Computed values

Ga1 Ge1 Sb1 Te4, 2D sheet, +3.6% biaxial strain in its plane
functional: GGA-PBEsol
calculated lowest direct band-gap energy E_dir: 0.416 eV

Cd1 S2 Zn1 (#156)
functional: HSE06@PBE
calculated lowest direct band-gap energy E_dir: 2.285 eV

Pb1 Te2 Zn1 (#156)
functional: r2SCAN meta-GGA
remark: doubtful: the gap is so narrow that the bands may be crossed or inverted
calculated lowest direct band-gap energy E_dir: 0.623 eV

ZnO (F-43m)
functional: GW (G0W0@LDA)
calculated lowest direct band-gap energy E_dir: 2.230 eV
measured: band gap = 3.27 eV (zinc blende)

S3 Se5 W4 (#8), -1.2% biaxial strain in the (100) plane
functional: HSE06+D3(BJ)
calculated lowest direct band-gap energy E_dir: 1.771 eV

As1 In2 P1 (#115)
functional: GW (G0W0@PBE)
calculated lowest direct band-gap energy E_dir: 0.636 eV

Ca1 O6 Sr1 Ti2 (#25)
functional: PBEsol0
calculated lowest direct band-gap energy E_dir: 4.644 eV

O2 Se1 Y2 (#164)
functional: WC
calculated lowest direct band-gap energy E_dir: 2.371 eV

GaB5N4P2 (Cm)
functional: DFT-LDA
calculated lowest direct band-gap energy E_dir: 1.528 eV

S5 Se3 Sn4 (#160)
functional: HSE06@PBE
calculated lowest direct band-gap energy E_dir: 1.237 eV
measured: SnS1.25Se0.75 (alloy, P-3m1): optical gap = 1.71 eV (300 K, piezoreflectance)

WMo3Te8 (Imm2), at 4.5 GPa
functional: HSEsol
calculated lowest direct band-gap energy E_dir: 1.270 eV

S4 Se2 Sn3 (#164), +1.5% biaxial strain in the (0001) plane
functional: B3LYP
calculated lowest direct band-gap energy E_dir: 2.075 eV

O5 Ta2 (#65), -2.4% biaxial strain in the (001) plane
functional: HSE06@PBE
calculated lowest direct band-gap energy E_dir: 4.472 eV
measured: unstrained O5 Ta2 (Amm2): band gap = 4.0 eV (powder, diffuse reflectance)

calcite-type ScBO3
functional: r2SCAN meta-GGA
calculated lowest direct band-gap energy E_dir: 4.807 eV

Ge1 O4 Ti1 (#115)
functional: GW (G0W0@PBE)
calculated lowest direct band-gap energy E_dir: 3.163 eV

Ge1 Si2 (#156), -2.4% biaxial strain in the (11-20) plane
functional: HSE06 hybrid DFT
calculated lowest direct band-gap energy E_dir: 1.708 eV